DFT results

* TaSi2C3 in P3m1, (11-20)-plane biaxial strain: +0.5%: PBE volume 12 A^3/atom
* fluorite-type PtGa2, (001)-plane biaxial strain: +0.8%: LDA volume 17 A^3/atom; vs observed: unstrained PtGa2 (Fm-3m): volume = 17.21 Å³/atom (diffraction)
* 2H-copper aluminum oxide, external pressure of 4 GPa: PET-OMAD-S (machine-learned potential) volume 10 A^3/atom; vs observed: CuAlO2 (P63/mmc) at ambient pressure: volume = 9.99 Å³/atom (diffraction)
* BaMgTe2O7 in Ama2, [100] axis strained uniaxially by +3%: PBE volume 15 A^3/atom; vs observed: unstrained BaMgTe2O7 (Ama2): volume = 14.04 Å³/atom (296 K, diffraction)
* zincblende gallium phosphide, (001)-plane biaxial strain: -1%: PET-OMat-S (machine-learned potential) volume 21 A^3/atom; vs observed: unstrained GaP (F-43m): volume = 20.24 Å³/atom (diffraction)
* BeGeAs2 in R3m: revTPSS volume 20 A^3/atom
* NaLiTaNbO6 in R3, (0001)-plane biaxial strain: -0.75%: PBEsol volume 11 A^3/atom
* potassium cobalt fluoride (KCoF3) in P4/mmm: PET-OMat-S (machine-learned potential) volume 14 A^3/atom; vs observed: KCoF3 (Pm-3m): volume = 13.49 Å³/atom (diffraction)